When Cd2GeSe4 (Ama2) is calculated with HSE, the theoretical E_gap is 0.22 eV.
We ran MACE-MPA-0 (machine-learned potential) on Mn4TaHf3 (P4/mmm) and found that its V/N is 15.4 A^3/atom.
When ZnHfN2 (P3m1) is calculated with HSE, the elastic stiffness constant C33 is 386.6 GPa, the elastic stiffness constant C44 is 59.50 GPa, the Poisson's ratio (Voigt–Reuss–Hill average) is 0.293, the aggregate compressional wave velocity VP is 5.921 km/s, the transverse acoustic velocity vT in polycrystalline form is 3.205 km/s and the θD^el is 463.8 K.
We ran HSE on Al3Co3MoW (Pmm2) and found that its theoretical E_gap is 0.00 eV.
When AuAs3O8 (C2/m) is calculated with HSE, the theoretical minimum vertical band gap is 1.991 eV.
When PdSBr (C2/m) is calculated with HSE12, the theoretical E_gap is 1.71 eV.
When MgHgSe2 (Cm) is calculated with HSEsol (remark: doubtful: it includes the strain energy of another functional's geometry), the energy per atom referenced to the Cm atomic arrangement is 1.600 meV atom⁻¹.
We ran PET-OMat-S (machine-learned potential) on Cu2NiEu (R3m) and found that its ΔEf is -0.12 eV per atom.
We ran r²SCAN on Hf3O (P-31c) and found that its average DOS within approximately ±0.4 eV of the Fermi level is 0.376 states/eV per atom.
When TiHfLaKO6 (F-43m) is calculated with MACE-MPA-0 (machine-learned potential), the V/N is 13.0 A^3/atom.
When CuKC2 (P4/mmm) is calculated with GGA-PBEsol, the V/N is 21.9 A^3/atom. When CuKC2 (P42/mmc) is measured, the volume is 22.92 Å³/atom (diffraction).
When CdMgH4F8 (F222) is calculated with LAK, the theoretical E_gap is 6.27 eV.
When MnB2 (P6/mmm) (under uniaxial strain of +2.4% in the [0001] direction, other dimensions fixed) is calculated with GGA-PBEsol, the average DOS within approximately ±0.4 eV of the Fermi level is 0.270 states/eV per atom, the maximum atom-resolved spin moment is 2.255 μ_B, the magnetocrystalline anisotropy energy E_MCA (positive favors an easy axis) is -0.021 meV atom⁻¹, the Ku is -0.437 MJ/m³, the local orbital moment on the most magnetic species is 0.007 μ_B and the strain-induced change in total energy is 4.445 meV atom⁻¹. In experiments on unstrained MnB2 (P6/mmm), the ordered moment is 2.6 μB (for Mn, by neutron diffraction).
We ran TASK on WLa2O6 (Pmn2_1) (biaxial ε∥ = -1.5%, (001) plane) and found that its conduction-band effective mass is 1.78 m0.
We ran GAM on RhIrSc3Ge (I4/mmm) (remark: doubtful: it relaxed to a cell whose proportions differ from the given one's by over 8%) and found that its ΔEf is -0.72 eV per atom.
When AuMnO2 (R-3m) is calculated with SCAN, the average DOS within approximately ±0.2 eV of the Fermi level is 0.428 states/eV per atom, the avg. Fermi velocity vF is 2.511 10⁵ m/s, the spin polarisation near the Fermi level is 99.99 % and the maximum atom-resolved spin moment is 3.889 μ_B.